Computed values

CuPt-type InGaP2 (+0.75% biaxial strain in the (0001) plane) was studied in GGA-PBE, where its harmonic mean of the directional hole effective masses equals 0.139 mₑ, its total energy per atom referenced to zero strain equals 1.079 meV atom⁻¹ and its average in-plane stress (tensile positive) equals 1.044 GPa. rock-salt thallium(I) iodide was studied in GW (G0W0 from LDA), where its theoretical band gap equals 3.01 eV. Measurements on TlI (Cmcm) find a band gap of 2.87 eV (single crystal, 2 K, polarised reflectance). Ca2In3As3 (P4mm, tetragonal) (-1% uniaxial strain along [110]) was studied in SevenNet-l3i5 (machine-learned potential), where its total energy per atom referenced to zero strain equals 0.118 meV atom⁻¹ and its σ (uniaxial, tension positive) equals -0.154 GPa. Ba3HfTi2O9 (Cmmm) (-1% uniaxial strain along [100]) was studied in GGA-PBE, where its longest Hf bond length in the first coordination shell equals 2.099 Å and its strain averaged over the two transverse directions equals 0.231 %. Within GGA-PBEsol, Na2TaNbO6 (P4/mmm) (-3% uniaxial strain along [100]) is found to have a lattice parameter c of 7.926 Å, a density of 5.744 g/cm³, a mean nearest-neighbour distance of 2.106 Å, a shortest Nb–neighbor distance in the first coordination shell of 1.914 Å, a longest Nb bond length in the first coordination shell of 1.982 Å and a strain averaged over the two transverse directions of 0.433 %. GeSi7 (Cm, monoclinic) (started as Cm) was studied in r²SCAN (remark: doubtful: it includes the strain energy of another functional's geometry), where its ΔE relative to P1 equals -0.12 meV atom⁻¹. Ba4HfZrTi2O12 (I4/mmm, tetragonal) was studied in GGA-PBEsol, where its atomic volume equals 13.6 Å^3/atom. Within GGA-PBE, YSc2InN4 (I4/mmm, tetragonal) is found to have a formation enthalpy of -1.23 eV per atom. Within non-SCC DFTB (tight binding), w-BN (P63mc) (-0.8% biaxial strain in the (10-10) plane) is found to have an atomic volume of 6.3 Å^3/atom. As measured, unstrained BN (F-43m) has a volume of 5.91 Å³/atom (diffraction). Within LDA, MgBe2N2 (P-3m1) is found to have an εs of 11.3. RuCoCuAl (F-43m, cubic) was studied in LDA, where its average DOS within approximately ±0.2 eV of the Fermi level equals 1.229 states/eV per atom, its average Fermi velocity equals 2.679 10⁵ m/s, its spin polarisation in the vicinity of the Fermi level equals -36.15 % and its highest spin moment of any atom equals 0.878 μ_B. Within PET-OMat-S+D3(BJ) (machine-learned potential), WSSe (P-3m1, trigonal) (+2.4% biaxial strain in the (0001) plane) is found to have a total energy per atom referenced to zero strain of 16.24 meV atom⁻¹ and an average in-plane stress (tensile positive) of 5.601 GPa.